{"compound": "MoOs₂Al", "space_group": "Fm3̄m, no. 225", "method": "DFT-LDA", "volume [Å³ per atom]": 14}
{"compound": "O3-type sodium chromium disulfide", "space_group": "R3̄m, no. 166", "experimental value": "volume = 17.67 Å³/atom (4 K, diffraction)", "method": "r2SCAN meta-GGA", "volume [Å³ per atom]": 18}
{"compound": "manganese aluminum", "space_group": "Pm3̄m, no. 221", "experimental value": "MnAl (τ, P4/mmm): ordered moment = 1.94 μB (for Mn)", "method": "DFT-LDA", "remark": "not the ground state", "largest spin moment on one atom [μB]": 1.649}
{"compound": "PtNi₃SiGe₃", "space_group": "Pm, no. 6", "method": "PET-OMat-S (machine-learned potential)", "shear modulus (Hill average) [GPa]": 50.96, "Young's modulus (Hill average) [GPa]": 136.3}
{"compound": "Ba₂PbSnO₆", "space_group": "Fm3̄m, no. 225", "method": "MACE-MPA-0+D3(BJ) (machine-learned potential)", "lowest optical phonon at the zone centre (negative if imaginary) [cm⁻¹]": -108.7}
{"compound": "Au₂Ni₃Sb₂", "space_group": "Cm, no. 8", "method": "GGA-PBE", "volume [Å³ per atom]": 17}
{"compound": "thortveitite (scandium disilicate)", "system": "+3% biaxial strain in the (001) plane", "method": "GGA-PBEsol", "remark": "doubtful: the differences between the cells may be largely numerical noise or rounding", "mean electron effective mass [electron masses]": 2.12}
{"compound": "CoNi₂Cu", "space_group": "P2/m, no. 10", "system": "-2.4% uniaxial strain along [010], other dimensions held", "method": "GGA-PBEsol", "mean distance to the nearest neighbour [Å]": 2.384, "shortest distance from Ni to its first shell of neighbours [Å]": 2.384, "longest distance from Ni to its first shell of neighbours [Å]": 2.466}
{"compound": "2H-WSSe", "space_group": "P63mc", "method": "DFT-LDA", "volume [Å³ per atom]": 18}
{"compound": "potassium bromide", "space_group": "Fm3̄m, no. 225", "system": "on the lattice of KI", "experimental value": "unstrained KBr (Fm-3m): longitudinal speed of sound = 3.08 km/s (298 K), Debye temperature = 177 K (calorimetric, low-temperature limit); unstrained KBr (rock salt, Fm-3m): Poisson's ratio = 0.275 (300 K, Hill average of single-crystal constants, ultrasonic pulse), transverse speed of sound = 1.696 km/s (single crystal, 300 K, Hill average of single-crystal constants, ultrasonic pulse)", "method": "GGA-PBE", "Poisson's ratio (Hill average)": 0.137, "longitudinal speed of sound in a polycrystal [km/s]": 2.125, "transverse speed of sound in a polycrystal [km/s]": 1.379, "elastic Debye temperature [K]": 125.4}
{"compound": "Sn2S2SeTe", "space_group": "P3m1", "method": "PBE+D3(BJ)", "volume [Å³ per atom]": 25}
{"compound": "ordered GaSe₀.₂₅S₀.₇₅", "space_group": "Pm, no. 6", "method": "HSE06@PBE", "computed band gap [eV]": 2.6}
{"compound": "CoPt", "space_group": "Pm3̄m, no. 221", "system": "on the lattice of CoFe", "method": "RPBE", "remark": "doubtful", "elastic constant C11 [GPa]": 248.1, "elastic constant C12 [GPa]": 457.2, "elastic constant C44 [GPa]": 210.3}
{"compound": "CdInAlO₄", "space_group": "R3m, no. 160", "system": "+2% uniaxial strain along [0001], other dimensions held", "method": "GGA-PBE", "remark": "doubtful: the differences between the cells may be largely numerical noise or rounding", "mean electron effective mass [electron masses]": 0.20}
{"compound": "α-PbO2-type zinc difluoride", "experimental value": "ZnF2 (P42/mnm): band gap = 7.0 eV", "method": "HSE06@PBE", "computed band gap [eV]": 6.2}
{"compound": "KEuNi2As2", "space_group": "P-3m1", "method": "GGA-PBEsol", "net magnetic moment [μB per atom]": 1.0}